Simulation summary

Q: What does HSE06@PBE give for SnSe₂O₆ (space group Pa3̄) (-1.5% uniaxial strain along [001])?
A: The calculated min. direct gap is 4.729 eV.

Q: What does GGA-PBEsol give for orthorhombic Ba₂LaCu₃O₇ (+1% biaxial strain in the (001) plane)?
A: The density of electronic states g(E) within roughly 0.4 eV on either side of the Fermi level is 0.452 states/eV per atom.

Q: What does GGA-PBEsol give for Sn₂CdP₂ (space group P4mm) (at 10 GPa)?
A: The density of electronic states g(E) within roughly 0.2 eV on either side of the Fermi level is 0.414 states/eV per atom.

Task: estimate the GGA-PBEsol result for MnCoNi₂ (space group Pmmm) (-3% uniaxial strain along [100], other dimensions held).
Answer: magnetic moment 0.00 μB per atom

Task: estimate the r²SCAN result for AgNbO₃ (space group Cmcm) (+1% uniaxial strain along [001]).
Answer: calculated min. direct gap 1.187 eV
Measurements on AgNbO3 (Pbcm) find an optical gap of 2.8 eV (roughly, at an unstated temperature, by optical absorption, on a polycrystal).

Q: What does PBE+D4 give for CuPO2H2 (space group C2/m)?
A: The hole effective mass mh* harmonically averaged over directions is 3.826 m0.

Task: estimate the PBE0@PBE result for CuPt-ordered Ga2PAs (space group R3m).
Answer: calculated electronic band gap 2.47 eV
Experiment gives Ga2PAs (alloy, F-43m) a band gap of 2.0 eV (300 K).

Task: estimate the r²SCAN+D3(BJ) result for a 2D sheet of BiSbSeTe₂ (+1.5% biaxial strain in its plane).
Answer: conduction-band effective mass 0.11 m0

Q: What does GGA-PBEsol give for Na₂TiMoO₆ (space group R3)?
A: The lattice constant a is 5.393 Å, the cell length c is 13.40 Å, the ρ is 4.216 g/cm^3, the mean nearest-neighbour (NN) spacing is 1.938 Å, the minimum first-shell coordination distance d_min of Na is 2.397 Å and the longest Na bond length in the first coordination shell is 2.538 Å.

Q: What does r²SCAN give for Ga₃AlP₄ (space group Cm) (remark: doubtful)?
A: The conduction-band effective mass is 0.33 m0.

Task: estimate the rev-vdW-DF2 result for Sn₂C₃ (space group R3̄m).
Answer: calculated electronic band gap 0.00 eV

Task: estimate the GGA-PBEsol result for ScInAl₂N₄ (space group P3m1) (-3% biaxial strain in the (10-10) plane).
Answer: low-frequency dielectric constant 11.2

Task: estimate the PW91 result for Ga3P2As (space group P3m1) (+1.5% uniaxial strain along [0001]).
Answer: calculated electronic band gap 1.29 eV

Q: What does r²SCAN give for a 2D sheet of VS₂ (-2.4% biaxial strain in its plane) (remark: doubtful)?
A: The magnetic moment is 0.21 μB per atom.

Task: estimate the GGA-PBEsol result for Hf₃Si₃N₈ (space group P6̄) (on the lattice of Ge3Si3N8).
Answer: conduction-band effective mass 0.44 m0

Task: estimate the r²SCAN result for KF (space group Fm-3m) (+1.6% biaxial strain in the (001) plane).
Answer: elastic strain energy 1.758 meV/atom and ⟨σ∥⟩ (tension positive) 1.263 GPa

Q: What does r²SCAN give for Zr₃N₂ (space group R3̄c) (-1.5% biaxial strain in the (10-10) plane)?
A: The calculated electronic band gap is 0.00 eV.

Task: estimate the PET-OMAD-S (machine-learned potential) result for HfGeCSi (space group P3m1).
Answer: Hill shear modulus 46.04 GPa, aggregate Young's modulus Y (VRH) 120.8 GPa, C11 198.4 GPa, C12 125.7 GPa, C13 44.22 GPa and C33 164.2 GPa

Task: estimate the HSE06@PBE result for Sn3Ge3N8 (space group R3).
Answer: calculated electronic band gap 1.83 eV

Q: What does PBE+D3(BJ) give for AgO4I (space group I-42m) (remark: doubtful)?
A: The ΔHf is -0.12 eV atom⁻¹.

Task: estimate the r²SCAN result for HfNb₅CN₅ (space group P3m1) (at 8 GPa).
Answer: density of electronic states g(E) within roughly 0.4 eV on either side of the Fermi level 0.382 states/eV per atom

Task: estimate the revPBE+D3(BJ) result for SnGe₃O₈ (space group Cmmm) (+1.2% uniaxial strain along [010]).
Answer: hole effective mass mh* harmonically averaged over directions 1.488 m0

Q: What does PET-OMat-S (machine-learned potential) give for GaAlAs2 (space group P2/m)?
A: The volume is 24.4 Å3/atom.

Q: What does HSE03 give for Bi2Sb2S3Se3 (space group R3m) (+1.5% uniaxial strain along [1-100])?
A: The calculated electronic band gap is 0.57 eV.